First-principles data

compound; symmetry; system; method; remark; result; measured
MgBi; P6_3/mmc; cell parameters taken from LiBi; vdW-DF-C09; doubtful; near-Fermi-level density of states (DOS, window half-width ≈ 0.2 eV) 0.421 states/eV per atom; -
H3Se2; P1; at 3 GPa; TASK; -; reciprocal of the direction-averaged inverse hole effective mass 0.984 mₑ; -
Ca5Pb4Al; P4/mmm; -; PET-OMAD-S (machine-learned potential); -; E_f -0.5 eV per atom; -
CdFeC2O6; R-3; spins ferromagnetic; DFT (r2SCAN); -; "lattice constant a 4.813 Å; cell length c 15.72 Å; calculated density 4.556 g/cc; ⟨dNN⟩ 1.472 Å"; -
CoPS3; C2/m; -; hybrid DFT (HSE06); -; theoretical Eg 0.0 eV; -
Mg4Pt3Zn; P4/mmm; -; vdW-DF-cx; -; near-Fermi-level density of states (DOS, window half-width ≈ 0.2 eV) 0.281 states/eV per atom; -
Sc3CuO; Cmcm; +1% strain applied along the [100] axis; DFT (r2SCAN); -; "near-Fermi-level density of states (DOS, window half-width ≈ 0.2 eV) 0.846 states/eV per atom; strain energy Es 0.714 meV atom⁻¹; σ_uniaxial (tensile > 0) 1.490 GPa"; -
ScMn2; Fd-3m; cell parameters taken from ScOs2; DFT (PBEsol); -; "near-Fermi-level density of states (DOS, window half-width ≈ 0.2 eV) 1.563 states/eV per atom; degree of spin polarisation around EF 41.63 %; Voigt–Reuss–Hill shear modulus 31.82 GPa; Hill Young's modulus EH 79.86 GPa; elastic modulus C11 78.80 GPa; elastic modulus C12 41.96 GPa"; -
monoclinic zirconium(IV) oxide; P2_1/c; applied [010]–[100] shear of +3%; LAK; doubtful: the k-points may have missed a band edge, or a crossing of bands; CBM effective mass 2.08 mₑ; -
zinc monosulfide; Pm-3m; -; hybrid DFT (HSE06); -; volume 16 Å^3/atom; ZnS (16-layer polytype, P63mc): volume 19.78 Å³/atom (diffraction)
Hf2Ti2IrCu; P4/mmm; -; DFT (PBEsol); -; volume 17 Å^3/atom; -
Li2SnSTe2; P3m1; -; MACE-MPA-0 (machine-learned potential); -; lowest zone-center optical phonon frequency (negative if imaginary) 32.61 cm-1; -
PdCo3GeSi3; R3; under 20 GPa pressure; DFT (r2SCAN); -; volume 11 Å^3/atom; -
gahnite (zinc aluminate); -; biaxially strained by +3.6% in the (111) plane; GLLB-SC; -; reciprocal of the direction-averaged inverse hole effective mass 1.033 mₑ; -
ThBi; R-3m; -; hybrid DFT (HSE06); -; "near-Fermi-level density of states (DOS, window half-width ≈ 0.2 eV) 0.770 states/eV per atom; avg. Fermi velocity vF 7.024 10⁵ m/s"; -
MnFeCo3Ni3; Cmmm; -; MEAM (force field); -; "Voigt–Reuss–Hill shear modulus 81.74 GPa; Hill Young's modulus EH 215.7 GPa; highest zone-center phonon frequency of the computed cell 302.1 cm-1; energy relative to the ordered C2/m structure -5.809 meV atom⁻¹; Poisson's ratio from the Hill-averaged bulk and shear moduli 0.320; longitudinal sound speed in the polycrystalline material 6.004 km s⁻¹"; -